DFT results

[r2SCAN] PtP2 (Pnnm), at 600 K: frequency below which heat is carried (50%) = 88 cm-1, frequency below which heat is carried (90%) = 148 cm-1
[r2SCAN] sodium lithium lanthanum phosphide NaLi2LaP2 (P-3m1, No. 164), 300 K: lattice thermal conductivity = 2.9 W/(m K), isotopically pure lattice thermal conductivity = 2.9 W/(m K), lattice thermal conductivity in 100 nm grains = 2.1 W/(m K), lattice thermal diffusivity = 1.5 mm²/s, isochoric heat capacity = 1.92 MJ/(m³ K), heat capacity weighted anharmonic linewidth percent of frequency = 2.6
[r2SCAN] cerium hafnium oxide CeHf7O16 (P1, No. 1), 600 K: frequency below which heat is carried (50%) = 53 cm-1, frequency below which heat is carried (90%) = 179 cm-1
[r2SCAN] orthorhombic perovskite TmLaO3 (remark: 4f levels left out): energy above hull = 0.0 meV/atom, density = 8.03 g/cm³
[HSE06+SOC] lithium cerium oxide Li8CeO6 (R-3, No. 148), negative charge carriers (e⁻) (remark: The electrons are so heavy that they may hop rather than move in bands, which the calculation assumes): Seebeck coefficient at 300 K (doping 1e+18 per cm³) = -829 μV/K, Seebeck coefficient at 300 K (doping 1e+19 per cm³) = -630 μV/K, Seebeck coefficient at 300 K (doping 1e+20 per cm³) = -432 μV/K, Seebeck coefficient at 300 K (doping 1e+21 per cm³) = -228 μV/K
[r2SCAN] bismuth indium tantalum oxide BiInTa2O8 (P-1, No. 2): static dielectric constant = 39
[r²SCAN+SOC] GeAs4Se7 (P-3m1, No. 164) (remark: The undoped crystal's own electrons and holes change the coefficient by 10 μV/K or more up to 10¹⁹ per cm³ at 600 K and up to 10²⁰ at 900 K, and the second set's often at heavier doping and lower temperature too. Those values, of which some even have their sign reversed, hang on the gap, and on giving electrons and holes the same relaxation time. r2SCAN usually makes a gap too narrow. HSE06 gives these bands a gap of 0.66 eV): undoped Seebeck coefficient (300 K) = -188 μV/K, undoped Seebeck coefficient (600 K) = -71 μV/K, undoped Seebeck coefficient (900 K) = -50 μV/K
[r²SCAN+U] barium tungsten oxide BaW2O6 (C2/m, No. 12) (remark: without LO-TO splitting): highest zone-center phonon = 762 cm-1
[r²SCAN+rVV10] PtS2O6F2 (P-3, No. 147): vibrational free energy (50 K) = 87 meV/atom, vibrational free energy (100 K) = 84 meV/atom, vibrational free energy (200 K) = 72 meV/atom, vibrational free energy (298 K) = 53 meV/atom, vibrational free energy (600 K) = -36 meV/atom, vibrational free energy (1000 K) = -207 meV/atom
[r²SCAN+rVV10 and r²SCAN] MgSe (R3m): largest longitudinal e = 0.40 C/m², largest longitudinal d = 8.7 pC/N, largest shear d = 12.7 pC/N, size of hydrostatic d = 0.4 pC/N, largest longitudinal g = 133 mV m/N, largest thickness coupling k2 = 3.2 %
[r²SCAN and r²SCAN+rVV10] 3R-MoSe2: electronic permittivity = 13.0, ionic permittivity = 0.30, refractive index = 3.61, birefringence = 1.388, reflectance below the gap = 0.320, electronic polarisability = 11.8 Å³ per formula unit [lab value: MoSe2 (2H, P63/mmc): electronic permittivity = 17.1 (in the basal plane, infrared reflectivity), refractive index = 3.26 (at 400 nm, Kramers-Kronig reflectivity); MoSe2 (layered, uniaxial, P63/mmc): size of the birefringence = 1.44 (at 1550 nm, optically negative, spectroscopic ellipsometry)]
[r²SCAN+U+rVV10] β-TiBr3 (P63/mcm, No. 193): nearest neighbours (Ti–Br) = 2.59 Å
[r2SCAN] strontium indium osmium oxide Sr2InOsO6 (P21/c, No. 14), 300 K: lattice thermal conductivity (a) = 4.1 W/(m K), lattice thermal conductivity (b) = 4.0 W/(m K), lattice thermal conductivity (c) = 4.2 W/(m K)
[r²SCAN+SOC] Ge2Ta2O7 (Cmc21), holes: Seebeck coefficient at 600 K (doping 1e+18 per cm³) = 684 μV/K, Seebeck coefficient at 600 K (doping 1e+19 per cm³) = 486 μV/K, Seebeck coefficient at 600 K (doping 1e+20 per cm³) = 291 μV/K, Seebeck coefficient at 600 K (doping 1e+21 per cm³) = 132 μV/K
[HSE06+SOC] CsGa3 (I-4m2), holes: highest power factor over relaxation time (300 K) = 34 ×10¹⁰ W/(m K² s), highest power factor over relaxation time (600 K) = 72 ×10¹⁰ W/(m K² s), highest power factor over relaxation time (900 K) = 87 ×10¹⁰ W/(m K² s)
[r2SCAN] tantalum cobalt gallium antimonide Ta2Co2GaSb (I-42d, No. 122): elastic constant (C11) = 340 GPa, elastic constant (C12) = 114 GPa, elastic constant (C13) = 113 GPa, elastic constant (C33) = 337 GPa, elastic constant (C44) = 97.1 GPa, elastic constant (C66) = 98.8 GPa
[r²SCAN+SOC] zinc indium tin oxide ZnIn2SnO6 (R3, No. 146), negative charge carriers (e⁻): Seebeck coefficient at 900 K (doping 1e+18 per cm³) = -437 μV/K, Seebeck coefficient at 900 K (doping 1e+19 per cm³) = -244 μV/K, Seebeck coefficient at 900 K (doping 1e+20 per cm³) = -90 μV/K
[r2SCAN] CaNbO3 (Pnma): nearest neighbours (Nb–O) = 2.03 Å, nearest neighbours (Ca–O) = 2.38 Å
[r2SCAN] Ba2CaIrO6 (Fm-3m): magnetic moment = 0.0 μB/atom
[r²SCAN+SOC] coesite (SiO2) (C2/c), electrons: Seebeck coefficient at 300 K (doping 1e+18 per cm³) = -398 μV/K, Seebeck coefficient at 300 K (doping 1e+19 per cm³) = -208 μV/K, Seebeck coefficient at 300 K (doping 1e+20 per cm³) = -66 μV/K
[r²SCAN+rVV10] SnP2Se3S3 (R3), at 600 K: lattice thermal conductivity within one 100 nm grain (a) = 1.5 W/(m K), lattice thermal conductivity within one 100 nm grain (b) = 1.5 W/(m K), lattice thermal conductivity within one 100 nm grain (c) = 0.45 W/(m K)
[r²SCAN+rVV10] cesium copper oxide CsCuO (Cmcm, No. 63): highest phonon frequency = 657 cm-1, highest longitudinal phonon frequency at gamma = 657 cm-1, mean phonon frequency = 211 cm-1, Debye temperature of the mean phonon frequency = 405 K, widest phonon gap = 200 cm-1, zero point energy = 39.3 meV/atom
[r²SCAN+SOC] GeSb2Te4 (Pbam, No. 55) (remark: The undoped crystal's own electrons and holes change the coefficient by 10 μV/K or more up to 10¹⁸ per cm³ at 300 K, up to 10²⁰ at 600 K and up to 10²⁰ at 900 K, and the second set's often at heavier doping and lower temperature too. Those values, of which some even have their sign reversed, hang on the gap, and on giving electrons and holes the same relaxation time. r2SCAN usually makes a gap too narrow. HSE06 gives these bands a gap of 0.38 eV): undoped conductivity over relaxation time (300 K) = 0.10 ×10¹⁸ per Ω m s, undoped conductivity over relaxation time (600 K) = 1.6 ×10¹⁸ per Ω m s, undoped conductivity over relaxation time (900 K) = 4.8 ×10¹⁸ per Ω m s
[r2SCAN] Al3Na4Si3O12Cl (P-43n, No. 218): rms displacement along one axis at 298 K (Na) = 0.128 Å, rms displacement along one axis at 298 K (Al) = 0.079 Å, rms displacement along one axis at 298 K (Si) = 0.076 Å, rms displacement along one axis at 298 K (O) = 0.102 Å, rms displacement along one axis at 298 K (Cl) = 0.146 Å